Calculated properties

According to r2SCAN, AuLa2Rh2 [Cmmm, No. 65] has a cell parameter a of 3.981 angstrom, a lattice parameter b of 14.96 angstrom and a unit cell dimension c of 3.895 angstrom.

According to r2SCAN, Ge7Mo3SiTa [Pm, No. 6] has a cell parameter a of 6.361 angstrom, a lattice parameter b of 3.441 angstrom and a unit cell dimension c of 8.639 angstrom.

At the r2SCAN level, calcium-site lanthanum in Ca2Ga3InRh4 [C222, No. 21] (1 in 6) shows a cell parameter a of 6.106 angstrom, a lattice parameter b of 6.104 angstrom, a unit cell dimension c of 10.17 angstrom, an average distance from the dopant site to its 17 nearest neighbors of 3.343 angstrom and a relative change in mean atomic volume of 0.574 %.

According to r2SCAN+D3(BJ), selenium-site antimony (site 4 of 5) in HfSe10Sn4 [C2/m, No. 12] (1 in 20) has a cell parameter a of 14.03 angstrom, a lattice parameter b of 3.821 angstrom, a unit cell dimension c of 14.88 angstrom and a relative change in mean atomic volume of 1.028 %.

At the r2SCAN level, La3O3Sb [C2/m, No. 12] shows a cell parameter a of 13.89 angstrom, a lattice parameter b of 4.126 angstrom, a unit cell dimension c of 12.37 angstrom and a conventional-cell β of 118.7 °. Experimentally, it has a = 13.856, b = 4.105, c = 12.343 Å (293 K, X-ray diffraction, on the paper's own axes).

According to PBEsol, beta-NiO4U has a cell parameter a of 6.487 angstrom, a lattice parameter b of 6.724 angstrom and a unit cell dimension c of 6.318 angstrom.

At the r2SCAN level, tin-site indium in Br6Cs2HgSn [Fm-3m, No. 225] (1 in 4) (remark: doubtful: the k-mesh, or the interpolation on it, may be too coarse) shows a cell parameter a of 11.35 angstrom.

According to r2SCAN, BCo2GeY [I4mm, No. 107] has a cell parameter a of 3.716 angstrom, a unit cell dimension c of 9.751 angstrom, a volumetric mass density of 7.158 g/cm^3, a mean nearest-neighbour (NN) spacing of 2.259 angstrom and a minimum distance between any two atoms of 2.042 angstrom.

At the r2SCAN level, Ba4Ni [Fdd2, No. 43] shows a cell parameter a of 14.90 angstrom, a lattice parameter b of 15.26 angstrom and a unit cell dimension c of 9.139 angstrom.

According to PBEsol, Ga2Sc5Te [Fmmm, No. 69] has a cell parameter a of 10.36 angstrom, a lattice parameter b of 10.37 angstrom and a unit cell dimension c of 12.34 angstrom.

At the r2SCAN level, calcium-site zirconium in CaPd2Sb [Pnma, No. 62] (1 in 8) shows a cell parameter a of 7.662 angstrom, a lattice parameter b of 7.182 angstrom, a unit cell dimension c of 6.053 angstrom, an average distance from the dopant site to its 11 nearest neighbors of 3.060 angstrom and a relative change in mean atomic volume of -1.141 %.

According to r2SCAN, Al4Au3Ca2Mg [P-4m2, No. 115] has a cell parameter a of 4.298 angstrom and a unit cell dimension c of 11.12 angstrom.

At the r2SCAN level, Al8C8RhTi15 [P3m1, No. 156] shows a cell parameter a of 6.076 angstrom and a unit cell dimension c of 13.69 angstrom.

According to r2SCAN, V substituting for Nb in NbMo2CrN4 [P3m1] (1 in 4) has a cell parameter a of 2.813 angstrom, a unit cell dimension c of 11.17 angstrom, an average distance from the dopant site to its 6 nearest neighbors of 2.182 angstrom and a relative change in mean atomic volume of -1.273 %.

According to r2SCAN, P substituting for Te (site 2 of 2) in Y4SiSbTe2 [P2/m] (8.33% P) has a cell parameter a of 7.468 angstrom, a lattice parameter b of 4.296 angstrom, a unit cell dimension c of 7.509 angstrom, an average distance from the dopant site to its 6 nearest neighbors of 2.996 angstrom and a relative change in mean atomic volume of -0.871 %.

At the r2SCAN level, Al5PSb4 [Cm, No. 8] shows a cell parameter a of 7.377 angstrom, a lattice parameter b of 21.37 angstrom and a unit cell dimension c of 4.263 angstrom.